Simulation summary

We ran LDA on Au3NbSe4 (P-43m) (remark: without LO-TO splitting) and found that its highest zone-center phonon frequency is 258 cm⁻¹. When MgInCu3Ag (R3m) is calculated with HSE06 (remark: without LO-TO splitting), the highest zone-center phonon frequency is 275 cm⁻¹. We ran MACE-MPA-0 (machine-learned potential) on Zr4GeSi (I422) (remark: without LO-TO splitting) and found that its highest zone-center phonon frequency is 227 cm⁻¹. When CaAg2Sn (P4/mmm) is calculated with PET-OMat-S (machine-learned potential) (remark: without LO-TO splitting), the highest zone-center phonon frequency is 190 cm⁻¹. We ran PET-OMAD-S (machine-learned potential) on Ti3TaIr2 (Cmmm) (remark: without LO-TO splitting) and found that its highest zone-center phonon frequency is 283 cm⁻¹. We ran PBEsol on NbAs2 (C2/m) (ε_biax = +3% in the (100) plane, all other strains zero) (remark: without LO-TO splitting) and found that its highest zone-center phonon frequency is 268 cm⁻¹. When unstrained NbAs2 (monoclinic, C2/m) is measured, the highest zone-centre phonon is 300 cm⁻¹ (single crystal, 10 K, polarized Raman scattering). We ran PBEsol on V2Pt3 (I4/mmm) (remark: without LO-TO splitting) and found that its highest zone-center phonon frequency is 317 cm⁻¹. When La3NiAg2 (P4/mmm) is calculated with MACE-MPA-0 (machine-learned potential) (remark: without LO-TO splitting), the highest zone-center phonon frequency is 94 cm⁻¹. We ran PBEsol on InGa2PAs2 (I-4m2) (remark: without LO-TO splitting) and found that its highest zone-center phonon frequency is 334 cm⁻¹. When 4H-SiC is calculated with PET-OMAD-S (machine-learned potential) (remark: without LO-TO splitting), the highest zone-center phonon frequency is 899 cm⁻¹. Experimentally, SiC (3C (zinc blende), F-43m) has a highest zone-centre phonon of 797.5 cm⁻¹ (292 K, FTIR reflectance). When Li2Mg2TlGaO6 (C2) ((001)-plane biaxial strain: +1.5%) is calculated with PBEsol (remark: without LO-TO splitting), the highest zone-center phonon frequency is 558 cm⁻¹. When RuNi2Cu (P-6m2) (+1% biaxial strain in the (11-20) plane) is calculated with PET-OMat-S (machine-learned potential) (remark: without LO-TO splitting), the highest zone-center phonon frequency is 262 cm⁻¹.